Task: estimate the DFT (PBEsol) result for HfZrCN [C2/m] (1 + 1 superlattice).
Answer: mean distance from N to its 6 nearest neighbours 2.300 Å and mean distance from C to its 6 nearest neighbours 2.286 Å

Task: estimate the HSE06 hybrid DFT result for ordered In0.5Ga0.5P [Pmc2_1] (1 + 1 superlattice).
Answer: computed band gap 1.7 eV
Experiment gives In0.5Ga0.5P (phase not stated) a band gap of 1.83 eV (p-type).

Q: What does r2SCAN meta-GGA give for rutile TiO2?
A: The computed band gap is 2.2 eV.
In experiments on it, the band gap is 3.0 eV (rutile).

Task: estimate the DFT (PBEsol) result for ordered CdS0.5Se0.5 [P3m1].
Answer: computed band gap 0.7 eV

Q: What does r2SCAN+D3(BJ) give for TaMoS4 [Cm]?
A: The density is 6.057 g/cm³, the mean distance to the nearest neighbour is 2.422 Å, the lattice constant a is 12.22 Å, the lattice constant b is 3.256 Å, the lattice constant c is 5.652 Å and the β of the conventional cell is 98.99 °.

Q: What does MACE-MPA-0 (machine-learned potential) give for HfZr2MoC4 [Cm]?
A: The volume is 13 Å³/atom.

Q: What does optB88-vdW give for Si2TeS3 [C2]?
A: The computed band gap is 2.2 eV.

Q: What does PBE+D3(BJ) give for a free-standing 2D crystal of ordered In0.5Ga0.5S (two layers, turned 180°, S over Ga) (remark: doubtful)?
A: The ionization potential is 5.7 eV.

Q: What does DFT (PBE) give for ordered Ta0.5Nb0.5N [Pmma]?
A: The lattice constant a is 5.596 Å, the lattice constant b is 2.977 Å, the lattice constant c is 5.155 Å, the density is 11.68 g/cm³, the mean distance to the nearest neighbour is 2.213 Å and the mean distance from N to its 6 nearest neighbours is 2.216 Å.

Q: What does PET-OMAD-S (machine-learned potential) give for ordered PtGe0.5Si0.5 [Pmc2_1]?
A: The formation energy is -0.6 eV/atom.

Q: What does r2SCAN+D4 give for a sheet of Al2SeS?
A: The ionization potential is 6.3 eV.

Task: estimate the PBE+D3(BJ) result for a sheet of VS2 (two layers, turned 180°, S over V).
Answer: density of states within about 0.2 eV of the Fermi level 0.379 states/eV per atom, spin polarisation near the Fermi level -21.05 %, largest spin moment on one atom 0.809 μB and binding energy of the two layers 0.544 J/m²

Q: What does rev-vdW-DF2 give for a free-standing 2D crystal of BSb (two layers, parallel, Sb over B) (remark: doubtful)?
A: The ionization potential is 4.8 eV.

Task: estimate the PET-OMAD-S (machine-learned potential) result for InGaSeS [P21] (2 + 2 superlattice).
Answer: formation energy -0.5 eV/atom

Q: What does LAK give for zinc-blende Si0.5Ge0.5 [F-43m] (1 + 1 superlattice)?
A: The volume is 22 Å³/atom.

Q: What does LDA (VWN) give for CoCu [P4/mmm] (1 + 1 superlattice)?
A: The magnetic moment is 0.8 μB/atom.

Task: estimate the PET-OMAD-S (machine-learned potential) result for Cd2ZnHgS2Se2 [R3m] (1 + 1 superlattice).
Answer: shear modulus (Hill average) 17.89 GPa, Young's modulus (Hill average) 48.64 GPa, elastic constant C11 85.19 GPa, elastic constant C12 43.53 GPa, elastic constant C13 40.70 GPa and elastic constant C33 97.93 GPa

Task: estimate the DFT-LDA result for ScInB2O6 [R32] (2 + 2 superlattice) (remark: doubtful).
Answer: hole mass (harmonic mean over directions) 1.636 m_e

Task: estimate the PET-OMAD-S (machine-learned potential) result for ordered Al0.5Ga0.5N [P-4m2] (4 + 4 superlattice).
Answer: volume 11 Å³/atom

Q: What does HSE06@PBE give for a free-standing 2D crystal of WSeTe (two layers, parallel, Se over W) (remark: doubtful)?
A: The electron affinity is 2.9 eV.

Task: estimate the DFT (PBE) result for In2GaP2As [Imm2].
Answer: electron effective mass 0.03 m_e

Q: What does LAK give for BaSrZrTiO6 [Pmm2] (2 + 2 superlattice) (remark: doubtful)?
A: The hole mass (harmonic mean over directions) is 1.467 m_e.

Q: What does HSEsol give for CuInI4 [P3m1]?
A: The computed band gap is 0.0 eV.

Q: What does DFT (PBEsol) give for YFeCuNi3 [P-6m2]?
A: The formation energy is -0.2 eV/atom.

Q: What does DFT (PBE) give for Mg2Zn2SSe2Te [Fmm2] (1 + 1 superlattice)?
A: The formation energy is -0.9 eV/atom.

Q: What does PBE+D3(BJ) give for a free-standing 2D crystal of GeSSe (two layers, turned 180°, Se over S)?
A: The binding energy of the two layers is 0.215 J/m².

Q: What does PBEsol+D3(BJ) give for a sheet of GaSe (two layers, turned 180°, Se over Ga)?
A: The computed smallest direct gap is 1.728 eV.

Q: What does WC give for Ti2AgLi [P4mm] (remark: doubtful: it includes the strain energy of another functional's geometry)?
A: The formation energy is 0.0 eV/atom.

Q: What does MACE-MPA-0 (machine-learned potential) give for cubic BaSnO3?
A: The formation energy is -2.3 eV/atom.

Task: estimate the DFT (PBE) result for rock-salt LiCl [Fm-3m].
Answer: computed band gap 6.3 eV
Experimentally, it has a band gap of 9.4 eV.

Task: estimate the DFT (PBEsol) result for Hf2Ti2CN [I-4m2] (1 + 1 superlattice).
Answer: volume 14 Å³/atom

Q: What does PW91 give for a free-standing 2D crystal of SnBiSbTe4?
A: The ionization potential is 5.1 eV.